Crystal	Symmetry	Case	Functional	Remark	Result	experimental value
titanium monosilicide	Pnma, #62	spin-restricted	r2SCAN meta-GGA	-	average volume per atom 15 A^3/atom	-
PON	I212121	-	r²SCAN+rVV10	-	E_f -1.3 eV per atom	PON (alloy, I-42d): formation enthalpy -371.7 kJ/mol (298 K, high-temperature solution calorimetry in sodium molybdate melt)
Na6WO6	R-3	-	HSE06 hybrid DFT	-	calculated lowest direct bandgap 4.51 eV; calculated band gap in the presence of spin-orbit coupling 4.47 eV	-
Rb7Mn2I11	Cc	-	r²SCAN+U+rVV10	-	density ρ 3.76 g cm⁻³; decomposition energy ΔEd (compound minus competing phases) 30 meV per atom	-
Hf3Si5	Cmcm	-	r2SCAN meta-GGA	-	density ρ 8.58 g cm⁻³; decomposition energy ΔEd (compound minus competing phases) 10 meV per atom; cohesive energy 5.94 eV per atom; DOS at the Fermi level 0.19 per eV per atom	-
Co1 Ge4 Mn1	I4/m, #87	-	r2SCAN meta-GGA	-	K0 100 GPa	-
Mo6 S8 Sn1	R-3, #148	-	the RPA on formation and cohesion (on r²SCAN's orbitals)	-	E_coh (RPA) 4.93 eV per atom	-
Cu4 Er1 Ge4 Y3	Pm, #6	-	r²SCAN+rVV10	4f moments left out	net magnetic moment μ 0.0 Bohr magnetons per atom	-